With r²SCAN+rVV10, we obtain for lanthanum oxytelluride (103) covered by copper diselenide (010) (remark: this method failed a lab check: work of separation) a work of separation of 0.582 J/m². Calculations on copper(111) covered by Nb2AlC(0001), fit 2 with r²SCAN+rVV10 yield a work of separation of 4.28 J/m², a shortest distance across of 2.54 Å and a contact potential of -0.148 eV. With r²SCAN+rVV10, we obtain for P4/nmm SrHBr(001) on F-43m GaN(110) a work of separation of 0.266 J/m², a shortest distance across of 2.87 Å and an interface dipole of -0.503 eV. With r²SCAN+rVV10, we obtain for the bismuth selenide monolayer/zirconium ditelluride interface a unrelaxed work of separation of 0.249 J/m², a spacing of 3.39 Å, a work function of the contact of 5.03 eV and a change of vacuum level on adding the sheet of 0.0301 eV. Calculations on monolayer W0.25Mo0.75Te2 stacked on monolayer In2Se3-oct with r²SCAN+rVV10 with HSE06 band edges (remark: unreliable, as it has next to no gap) yield an electron barrier from the lower sheet into the upper of 1.45 eV. Calculations on ZrN on amorphous HfO2 with r²SCAN with HSE06 band edges (remark: a learned potential made the glass; doubtful) yield a hole barrier of 4.42 eV. Calculations on Ti2NbAl5 in No. 139 with DFT (r2SCAN) yield an energy given off on taking up solid Mg of 0.00 eV per Mg atom and a mass that the first step takes up as Mg of 0.0 %. With r²SCAN+rVV10 with HSE06 band edges, we obtain for titanium dioxide (101) (P42/mnm) with a MgB9N(0001) overlayer a valence offset (film less substrate) of 1.98 eV and a conduction offset (film less substrate) of 0.963 eV. Calculations on the δ-NbN(100)/Ca4Sb2O(001) interface with r²SCAN+rVV10 with HSE06 band edges (remark: this method failed a lab check: a barrier's change between two metals on one substrate) yield an electron barrier of 0.213 eV and a hole barrier of 1.15 eV. With HSE06+SOC, we obtain for InP/In0.3125Al0.6875As on InP(110) an electron barrier from the first layer into the second of 0.401 eV, a hole barrier from the first layer into the second of -0.152 eV, a theoretical first layer's gap of 1.38 eV and a theoretical second layer's gap of 1.63 eV. Experimentally, Co2FeSi (Fm-3m) has a formation enthalpy of -154 kJ/mol (powder, 298 K, high-temperature direct synthesis calorimetry). With DFT (r2SCAN), we obtain for Co2FeSi in No. 225 a formation energy of -0.42 eV/atom. With r²SCAN+rVV10 with HSE06 band edges, we obtain for cadmium diphosphide (110) with a molybdenum diselenide (0001) overlayer a valence offset (film less substrate) of -0.377 eV and a conduction offset (film less substrate) of -1.09 eV. With r²SCAN+rVV10, we obtain for ScAlN2(010) [wurtzite (10-10)] covered by tantalum diboride (0001) (remark: this method failed a lab check: work of separation) a work of separation of 2.39 J/m². With r²SCAN+rVV10 with HSE06 band edges, we obtain for PtTeS on MoSeS (remark: this method failed a lab check: barrier for holes) a hole barrier from the lower sheet into the upper of 0.129 eV. With r²SCAN+rVV10, we obtain for Cu2SiS3(010) covered by tungsten disilicide (001) (remark: this method failed a lab check: work of separation) a work of separation of 1.50 J/m². Calculations on cubic lead titanate (100) with a tantalum pentoxide (110) overlayer with r²SCAN+rVV10 with HSE06 band edges yield a valence offset (film less substrate) of -0.908 eV and a conduction offset (film less substrate) of 1.07 eV. Calculations on Ga7Te10(01-12) covered by niobium diarsenide (20-1) with r²SCAN+rVV10 yield a shortest distance across of 2.40 Å and an interface dipole of 0.107 eV. With r²SCAN+rVV10, we obtain for the platinum diselenide monolayer/niobium carbide (100) interface a unrelaxed work of separation of 1.01 J/m², a spacing of 2.77 Å, a work function of the contact of 3.70 eV and a change of vacuum level on adding the sheet of 0.936 eV. With r²SCAN+rVV10, we obtain for trigonal lanthanum oxide (01-11) covered by Ir3Si(001) a shortest distance across of 2.03 Å and an interface dipole of 1.77 eV. With r²SCAN+rVV10 with HSE06 band edges, we obtain for potassium lanthanum sulfide (0001) with a lanthanum disilicate (100) overlayer a valence offset (film less substrate) of -1.77 eV and a conduction offset (film less substrate) of 1.74 eV. Calculations on ruthenium diarsenide (010) covered by magnesium chloride (0001), fit 2 with r²SCAN+rVV10 yield a work of separation of 0.224 J/m², a shortest distance across of 3.58 Å and an interface dipole of -0.159 eV. Calculations on the potassium(100)/Bi2GeO5(100) interface with r²SCAN+rVV10 with HSE06 band edges (remark: this method failed a lab check: a barrier's change between two metals on one substrate) yield an electron barrier of 0.562 eV and a hole barrier of 2.97 eV. Calculations on P63/mmc Mg(0001) on Pnma TiSi(001) with r²SCAN+rVV10 yield a work of separation of 1.71 J/m², a shortest distance across of 2.69 Å and a contact potential of -0.0838 eV. Calculations on Sr2SnS4(100) covered by praseodymium aluminate (11-20) with r²SCAN+rVV10 yield a work of separation of 0.648 J/m², a shortest distance across of 2.40 Å and an interface dipole of 1.08 eV.